{"compound": "CaZn(CO3)2", "space_group": "R-3", "method": "r2SCAN+rVV10", "cell volume per atom [Å^3/atom]": 10.6}
{"compound": "cesium zirconium iodide (Cs2ZrI6)", "space_group": "No. 225", "method": "rev-vdW-DF2", "cell volume per atom [Å^3/atom]": 43.2}
{"compound": "MgScAlO4", "space_group": "No. 160", "method": "r2SCAN", "cell volume per atom [Å^3/atom]": 10.8}
{"compound": "beta-lanthanum scandium borate", "space_group": "No. 155", "method": "r2SCAN", "cell volume per atom [Å^3/atom]": 11.1, "expt.": "LaSc3(BO3)4 (Cc): volume = 11.10 Å³/atom (diffraction)"}
{"compound": "AgSnF8", "space_group": "No. 15", "method": "r2SCAN", "cell volume per atom [Å^3/atom]": 13.9}
{"compound": "Mg2RhH6", "space_group": "No. 225", "method": "r2SCAN", "cell volume per atom [Å^3/atom]": 7.9}
{"compound": "Sr2TiReO6", "space_group": "No. 123", "method": "HSE06", "cell volume per atom [Å^3/atom]": 12.2}
{"compound": "K2HfSe3", "space_group": "No. 36", "method": "PBE", "cell volume per atom [Å^3/atom]": 33.4}